Calculated properties

At the SCAN level, Ge2SeTe in Pmm2 shows a mean atomic volume of 24.9 Å³/atom.

At the HISS level, Tl2GeS in I-42d shows a mean atomic volume of 29.3 Å³/atom.

According to vdW-DF3-opt1, O3-LiMoO2 (pressurized to 6 GPa) has a mean atomic volume of 8.6 Å³/atom.

At the HISS level, ScRhCu4 intermetallic in F-43m, cubic shows a mean atomic volume of 13.5 Å³/atom.

At the PBEsol level, Cu in Fm-3m (+2% uniaxial strain along [110]) shows a mean atomic volume of 11.4 Å³/atom. Measurements on unstrained Cu (Fm-3m) find a volume of 11.49 Å³/atom (180 K, diffraction).

At the PBEsol level, LuAgO (lutetium silver oxide) in P4/nmm, tetragonal shows a mean atomic volume of 16.9 Å³/atom.

At the OFR2 level, WMoGe4 (tungsten molybdenum germanide) in Cmmm, orthorhombic shows a mean atomic volume of 14.9 Å³/atom.

At the PET-OMat-S (machine-learned potential) level, Ta3W6NbNi2 intermetallic in Immm, orthorhombic shows a mean atomic volume of 16.1 Å³/atom.

According to LDA, Ba3Ta2O8 in R-3m has a mean atomic volume of 16.3 Å³/atom.

At the r²SCAN level, ScInAlN3 (scandium indium aluminum nitride) in P3m1, trigonal (pressurized to 2 GPa) shows a mean atomic volume of 10.7 Å³/atom.

At the r²SCAN level, Cu2HfSTe2 in C2/m, monoclinic shows a mean atomic volume of 23.2 Å³/atom.

According to HSE12, AgCuAl intermetallic in P-3m1, trigonal has a mean atomic volume of 14.7 Å³/atom.